Within TM, BaAuO₂ in C2/m is found to have a volume per atom of 23.0 Å^3/atom. Ga₄NAs₂Sb in Fmm2 was studied in HSE06, where its volume per atom equals 20.5 Å^3/atom. Within PBEsol, ordered Nb₃Al₀.₅Ga₀.₅ in Pm3̄ is found to have a volume per atom of 16.9 Å^3/atom. Within PET-OMAD-S (machine-learned potential), NbAlC in P4/nmm is found to have a volume per atom of 12.9 Å^3/atom. Within r2SCAN, BeAg₂SnTe₄ in I4̄2m is found to have a volume per atom of 30.3 Å^3/atom. Within r2SCAN, Mg₆InGa₅ in C2/m is found to have a volume per atom of 19.1 Å^3/atom. Within PBEsol, Zr₃TaW₈ in P3m1 is found to have a volume per atom of 17.9 Å^3/atom. ZrMn₆AlIn₄Sn in P6̄m2 was studied in r2SCAN, where its volume per atom equals 18.6 Å^3/atom. As measured, NdScO3 (Pnma) has a volume of 12.91 Å³/atom (diffraction). perovskite neodymium scandium oxide was studied in rigid-ion Morse (force field), where its volume per atom equals 13.0 Å^3/atom. ScCr₂Te₄ in C2/m was studied in r2SCAN, where its volume per atom equals 26.7 Å^3/atom. Within MACE-MPA-0 (machine-learned potential), CrRu₃Al₂ in Cmmm is found to have a volume per atom of 13.4 Å^3/atom. Within CHGNet 0.3.0 (machine-learned potential), FeCoSi in P3̄m1 is found to have a volume per atom of 10.9 Å^3/atom. In the lab, TaNi2Ga (Fm-3m) shows a volume of 13.05 Å³/atom (diffraction). Within r2SCAN+rVV10, TaNi2Ga in Fm-3m is found to have a volume per atom of 12.9 Å^3/atom. Within PBEsol, Cr₃Co in Immm is found to have a volume per atom of 10.9 Å^3/atom. Within r2SCAN+D3(BJ)-ATM, Nb₃Te₅Se in Cm is found to have a volume per atom of 26.6 Å^3/atom. Within r2SCAN, Zr₃ScCo₈Al₄ in Pm3̄m is found to have a volume per atom of 13.8 Å^3/atom.